MgHg5S2Te4 in P3m1, +1.2% biaxial strain in the (0001) plane by HSE -> calculated band gap E$_{g}$ 0.00 eV
BaSi$_{2}$ in P4$_{3}$32 by WC -> calculated band gap E$_{g}$ 0.00 eV [measured: BaSi2 (orthorhombic BaSi2 type, Pnma): band gap 1.3 eV (300 K, indirect)]
CrMnAs$_{2}$ in Pmn2$_{1}$ by HSE (remark: doubtful: it relaxed to a cell whose proportions differ from the given one's by over 8%) -> calculated band gap E$_{g}$ 0.00 eV
PbHg$_{3}$S$_{2}$Se$_{2}$ in Fmm2 by HSE -> calculated band gap E$_{g}$ 1.44 eV
CSi$_{3}$ in Pmmn by HSE -> calculated band gap E$_{g}$ 0.00 eV
PuF$_{3}$ in P6$_{3}$/mmc by HSE -> calculated band gap E$_{g}$ 3.78 eV
LaCuSeSO$_{8}$ in P3m1 by TPSSh -> calculated band gap E$_{g}$ 1.61 eV
UPdSn in P6/mmm by LDA+SOC -> calculated band gap E$_{g}$ 0.00 eV [measured: UPdSn (GaGeLi type, P63mc): band gap 0 eV (a metal, no gap)]
LuScH4F2 in I4/mmm, on the lattice of LuAlH4F2 by HSE -> calculated band gap E$_{g}$ 3.35 eV
AlB2-type TaB2 in P6/mmm by LDA -> calculated band gap E$_{g}$ 0.00 eV [measured: band gap 0 eV (metallic, no gap)]
alpha-quartz GeO$_{2}$ in P3$_{1}$21 by HSE -> calculated band gap E$_{g}$ 5.53 eV [measured: band gap 6.6 eV (hexagonal, quartz type)]
Cu$_{2}$SiS$_{3}$ in Imm2 by r²SCAN0 -> calculated band gap E$_{g}$ 2.01 eV [measured: Cu2SiS3 (Cc): band gap 2.56 eV (powder)]
Ba$_{2}$LaCoO$_{6}$ in Fm$\bar{3}$m by vdW-DF-cx -> calculated band gap E$_{g}$ 0.00 eV
Mn$_{2}$AgSnTe$_{4}$ in I$\bar{4}$2m, on the lattice of Mn2AgSnSe4 by PBEsol+DMFT -> calculated band gap E$_{g}$ 0.00 eV
Na2Pd3O4 in Immm by AM05 -> calculated band gap E$_{g}$ 0.30 eV
BaLi$_{2}$GeSSe$_{3}$ in P1 by LAK -> calculated band gap E$_{g}$ 2.23 eV